InSbSTe2, 2D slab by PBEsol => lattice constant a 4.125 Å, mean distance to the nearest neighbour 2.825 Å, height between the outermost atoms 6.754 Å, mean distance from S to its 3 nearest neighbours 2.690 Å
WN (tungsten mononitride) [P63mc], (10-10)-oriented surface, 7.5 Å thick film by PBEsol => mean distance to the nearest neighbour 1.972 Å, distance between the film's outermost nuclei 5.926 Å, shortest distance between two atoms 1.918 Å
LuTlAsCl [R3m], sheet, 2 layers by SevenNet-0+D3(BJ) (machine-learned potential) => cleavage energy 0.30 J/m²
W3Ge2Si4 [Fmm2], (010) surface, 20.8 Å film by rev-vdW-DF2 => density of states within about 0.2 eV of the Fermi level 0.437 states/eV per atom
ScVBr6 [P-31m], Mg substitutional on Sc (Mg_Sc), 1 out of 6 by rVV10 (remark: doubtful) => density of states within about 0.4 eV of the Fermi level 0.434 states/eV per atom, spin polarisation near the Fermi level 99.68 %
half-Heusler MnPtSb, Ge substitutional on Sb (Ge_Sb), 1 out of 8 by PBE => lattice constant a 6.191 Å, mean distance from the doped site to its 4 nearest neighbours 2.608 Å, change in volume per atom -1.763 %
ScAl5In2N8 [P2/m] by LDA (remark: doubtful) => hole mass (harmonic mean over directions) 0.665 m_e
SiAl2 [P-3m1], neutral missing Si atom (v_Si), 27-atom supercell, Al-rich conditions by WC => formation energy 0.15 eV
ordered Si0.25Ge0.75 [R3m] by HSE06@PBE => calculated band gap 0.75 eV
Sn3SSe5 [R3], 2D slab, N = 2 layers by HSE06@PBE => calculated band gap 1.42 eV; vs observed: bulk Sn3SSe5 (alloy, P-3m1): optical gap = 1.41 eV (300 K, piezoreflectance)
Te (tellurium) [P3121], (0001)-oriented surface, 10.0 Å thick film by r2SCAN => surface energy 0.38 J/m²
Sb2S2BrI, Se substitutional on I (Se_I) in a sheet, x_Se = 25% by LAK (remark: doubtful) => ionization energy 5.44 eV
rock salt zirconium(III) nitride, P substitutional on N (P_N), 1 out of 16 by r2SCAN => substitution energy 3.18 eV
Sr2Sc2CAs2 [P-6m2], N substitutional on C (N_C), 1 out of 4 by SevenNet-l3i5 (machine-learned potential) (remark: doubtful: it relaxed to a cell whose proportions differ from the given one's by over 8%) => substitution energy -2.68 eV
CsRbAgInCl6 [F-43m] by PBE (remark: doubtful) => static dielectric constant 14.4
HfNbN2 [P-3m1] by revTPSS => density of states within about 0.4 eV of the Fermi level 0.261 states/eV per atom
PbSb2O6-type CaSb2O6 [P-31m], (11-20) surface, 7.9 Å film by PBE+D3 => electron affinity 5.41 eV
TaSiC2 [P63mc], neutral missing C atom (v_C) (next to 3 Si and 1 Ta), 32-atom supercell, elemental reference states by PBEsol => formation energy 1.82 eV
CoNi3Si4 [Pm], neutral Ni vacancy (site 2 of 3), 32-atom cell by PBEsol => density of states within about 0.4 eV of the Fermi level 0.296 states/eV per atom
TaNbVN3 [P-6], S substitutional on N (S_N), x_S = 16.7% by PBEsol => lattice constant a 5.207 Å, lattice constant c 2.869 Å, mean distance from the doped site to its 5 nearest neighbours 2.316 Å, change in volume per atom 8.592 %
YbSi, (001) thin film, thickness ≈ 8 Å by PBEsol => lattice constant a 4.426 Å, lattice constant b 10.53 Å, mean distance to the nearest neighbour 2.712 Å, height between the outermost atoms 6.127 Å
4H-niobium(IV) selenide [P-6m2], 2D slab, N = 2 layers by r2SCAN => work function 5.73 eV; vs observed: NbSe2 (P63/mmc): work function = 5.9 eV
β-trigermanium tetranitride [P63/m], neutral missing N atom (v_N) (site 2 of 2), 28-atom simulation cell by PBE+D3(BJ) => calculated gap between filled and empty levels 0.000 eV
θ-Al2O3 [C2/m] by r2SCAN (remark: doubtful: it includes the strain energy of another functional's geometry) => formation energy -3.34 eV per atom; vs observed: Al2O3 (α, R-3c): formation enthalpy = -400.4 kcal/mol (298.16 K)